Computed values

[PET-MAD-S 1.6 (machine-learned potential)] lithium azide (LiN3) (R-3m, #166): volume = 10.9 Å³/atom
[GGA-PBEsol] zircon lutetium vanadate, (001) in-plane biaxial strain of +2.4%: volume = 13.1 Å³/atom; vs experiment: unstrained LuVO4 (I41/amd): volume = 12.80 Å³/atom (298 K, diffraction)
[GGA-PBEsol] MnRu2Bi (Fm-3m, #225): volume = 15.5 Å³/atom
[SCAN+rVV10] Cd2ZnS2Se (Imm2, #44): volume = 24.0 Å³/atom
[MS-PBEl] Ga2PSb (R3m): volume = 24.9 Å³/atom
[GGA-PBEsol] clinosafflorite (cobalt diarsenide), uniaxial strain ∥ [010]: -0.5%: volume = 15.0 Å³/atom; vs experiment: unstrained CoAs2 (P21/c): volume = 15.42 Å³/atom (diffraction)
[r2SCAN-L] aluminum monophosphide (AlP) (P4_2/mnm, #136): volume = 21.2 Å³/atom
[AM05] CaZnGe2 (R-3m, #166): volume = 20.7 Å³/atom
[optPBE-vdW] Fe3CoNi2 (Pmmm, #47): volume = 11.4 Å³/atom
[HSE] CuGePO (R3m): volume = 16.0 Å³/atom
[MACE-MPA-0 (machine-learned potential)] BaFe2Se4 (I4/m, #87) (remark: not the ground state): volume = 23.9 Å³/atom
[PET-MAD-S 1.6 (machine-learned potential)] TaW3 (P4/mmm, #123): volume = 16.4 Å³/atom
[BLYP] Hf3Ga5 (Pmmm, #47): volume = 18.9 Å³/atom
[PET-OMat-S (machine-learned potential)] Ba3BSbO3 (P6_3/mmc, #194): volume = 25.6 Å³/atom
[HISS] ordered Sn0.625Si0.125Ge0.25 (Cm, #8): volume = 29.2 Å³/atom
[r²SCAN] Si9C (R3m, #160): volume = 18.2 Å³/atom
[rev-vdW-DF2] AgZnGaS3 (Cm, #8): volume = 21.0 Å³/atom
[r2SCAN+D3(BJ)-ATM] Zr3Ti2Zn (P4/mmm, #123): volume = 19.6 Å³/atom
[PET-MAD-S 1.6 (machine-learned potential)] BaGeAs2O8 (C2/m, #12), (001) in-plane biaxial strain of -3%: volume = 13.4 Å³/atom
[HSE] Ir5Pt (Cmmm), +1% biaxial strain in the (001) plane: volume = 14.3 Å³/atom
[PET-OMat-S (machine-learned potential)] AgMnInTe3 (P1, #1), (100) in-plane biaxial strain of +3%: volume = 34.5 Å³/atom
[WC] SrLa2SnO6 (R3, #146), pressurized to 4 GPa: volume = 15.1 Å³/atom
[M06-SX] SiGe (P-6m2), at 3 GPa: volume = 20.2 Å³/atom
[GGA-PBEsol] Ni2Co3Pd (P-6m2, #187), (11-20) in-plane biaxial strain of -0.5%: volume = 11.2 Å³/atom